Computed values

| crystal | space group | system | functional | remark | result | experimental value |
|---|---|---|---|---|---|---|
| BeAu₂GeO₄ | I4̄, no. 82 | - | HSE06 | - | ΔE_f -1.01 eV/atom | - |
| AuInGeS₄ | I4̄, no. 82 | keeping the AgInGeS₄ lattice | HSE06 | - | mean nearest-neighbor separation 2.307 Å; mean distance d_avg of the 4 nearest atoms from the Au site 2.531 Å | - |
| BaSn₃S₄ | Cmmm, no. 65 | keeping the BaPb₃S₄ lattice | rMGGAC | - | computed E_g^dir 0.498 eV | - |
| NiPtGe2 | P21/m | - | r²SCAN | - | mass per unit volume 11.35 g/cm³; mean nearest-neighbor separation 2.455 Å; a 4.943 Å; cell length b 3.451 Å; lattice parameter c 6.846 Å; conventional unit-cell parameter β 90.31 ° | - |
| RbMnSb | P4/nmm | - | PET-OMat-S (machine-learned potential) | not the ground state | cell volume per atom 33.4 A^3/atom | volume 31.60 Å³/atom (diffraction) |
| CsMg₄SbAs₂ | P4/mmm, no. 123 | +2% isotropic strain within the (100) plane | LDA | - | electron effective mass m* 0.18 m_e | - |
| Ac₂SeTeH₂ | P3̄m1, no. 164 | keeping the Ac₂SeTeF₂ lattice | r²SCAN | - | bulk modulus B 52 GPa | - |
| Ca₄NiPd₃Zn₂ | C2, no. 5 | - | PBEsol | - | elastic Debye temperature θ_D 283.6 K | - |